With DD-PBE0, we obtain for LaZrNbO6 (space group P-31c) (on the lattice of LaTiNbO6) a calculated band gap of 5.91 eV.

Calculations on HfZrO4 (space group Cmmm) with TASK yield a calculated band gap of 4.94 eV.

Experiment gives unstrained SnS2 (4-layer polytype, P63mc) a band gap of 2.22 eV (optical absorption). Calculations on 4H-SnS2 (space group P63mc) (+1% uniaxial strain along [11-20]) with LDA (VWN) yield a calculated band gap of 1.13 eV.

With optB88-vdW, we obtain for V2RhPd (space group P4/mmm, No. 123) a calculated band gap of 0.00 eV.

As measured, NiSi (Pnma) has a band gap of 0 eV (a metal, no gap). With r²SCAN, we obtain for NiSi (nickel monosilicide) (space group C2, No. 5) a calculated band gap of 0.00 eV.

Calculations on Pt3Ag5 (space group Cmmm, No. 65) with r²SCAN+SOC yield a calculated band gap of 0.00 eV.

With DSH, we obtain for C7H8N4Te (space group P21) a calculated band gap of 3.37 eV.

Calculations on NdNiBi (space group F-43m, No. 216) with HISS yield a calculated band gap of 0.00 eV.

With r²SCAN, we obtain for Ta2CrCu (space group P4/mmm, No. 123) a calculated band gap of 0.00 eV.

Calculations on Au3POSe3 (space group Cm) with r²SCAN+D3(BJ) yield a calculated band gap of 0.00 eV.

With OFR2, we obtain for Ti4Al3 (space group P6/mmm) (+1% uniaxial strain along [11-20]) a calculated band gap of 0.00 eV.

With LDA, we obtain for Ba3MnSb2O6 (space group P-3m1, No. 164) (under an applied pressure of 6 GPa) a calculated band gap of 0.00 eV.

With SG4, we obtain for ZrSn2S6 (space group P-3m1, No. 164) a calculated band gap of 1.00 eV.

Calculations on ordered Hg0.2Cd0.8Se (space group I-4, No. 82) with evGW0@r²SCAN yield a calculated band gap of 1.07 eV.

With GW (G0W0 from r²SCAN), we obtain for double perovskite Ba2YSbO6 a calculated band gap of 6.22 eV.

In experiments on unstrained Nb2O5 (phase not stated), the band gap is 3.48 eV. With HSE06, we obtain for R-niobia (space group C2/m, No. 12) (-1.5% isotropic strain within the (100) plane) a calculated band gap of 3.75 eV.

With HSE06, we obtain for Pb3HgTe4 (space group R-3m) a calculated band gap of 0.38 eV.

With WC, we obtain for MgZrPdAg (space group F-43m) (on the lattice of MgZrPdZn) a calculated band gap of 0.00 eV.

Calculations on C2Cl4N3P (space group Cmcm, No. 63) (-0.75% isotropic strain within the (010) plane) with HSE06+D3 yield a calculated band gap of 4.95 eV.

As measured, SiC (R3m) has a band gap of 2.85 eV (21R, indirect, exciton energy gap, free-exciton binding energy not added, low temperature, optical absorption and luminescence). With HSE06, we obtain for 21R-carborundum (space group R3m, No. 160) a calculated band gap of 2.76 eV.

Calculations on Sc4PdPt2Ga (space group R-3m, No. 166) with HSE12s yield a calculated band gap of 0.00 eV.

Calculations on Ba3Ag3Cd2InGe6 (space group F222, No. 22) with WC yield a calculated band gap of 0.00 eV.

Calculations on ordered Cd0.5Zn0.5S (space group P4/mmm, No. 123) (with the lattice vectors of CdZnSe2) with HSE06 (remark: doubtful) yield a calculated band gap of 0.30 eV.

With HSE06, we obtain for Mn2N (space group P63/mmc) a calculated band gap of 0.00 eV.

Calculations on MgPbZn2Se2S2 (space group Cm, No. 8) with PBEsol yield a calculated band gap of 0.96 eV.

With PBEsol, we obtain for Nb15Cr (space group Cmmm, No. 65) a calculated band gap of 0.00 eV.

Calculations on PdGeS2Te (space group C2/m, No. 12) with HSE06 yield a calculated band gap of 1.67 eV.

Calculations on Rb3KMg2Pb2 (space group Pm, No. 6) with HSE06 (remark: doubtful: the gap is so narrow that the bands may be crossed or inverted) yield a calculated band gap of 0.06 eV.

With HSE06, we obtain for Sn3PtS7Te (space group R3m, No. 160) (ε = +3% along [0001], all other strain components zero) a calculated band gap of 1.25 eV.

Calculations on BiAlBr6 (space group R-3, No. 148) with r²SCAN+D3(BJ) yield a calculated band gap of 2.74 eV.

Calculations on hexagonal moly disilicide (ε_[0001] = +1.5%, uniaxial) with SOGGA11 (remark: doubtful: the gap is so narrow that the bands may be crossed or inverted) yield a calculated band gap of 0.11 eV.

With BEEF-vdW, we obtain for Ca2AgGe2 (space group C2/m) a calculated band gap of 0.00 eV.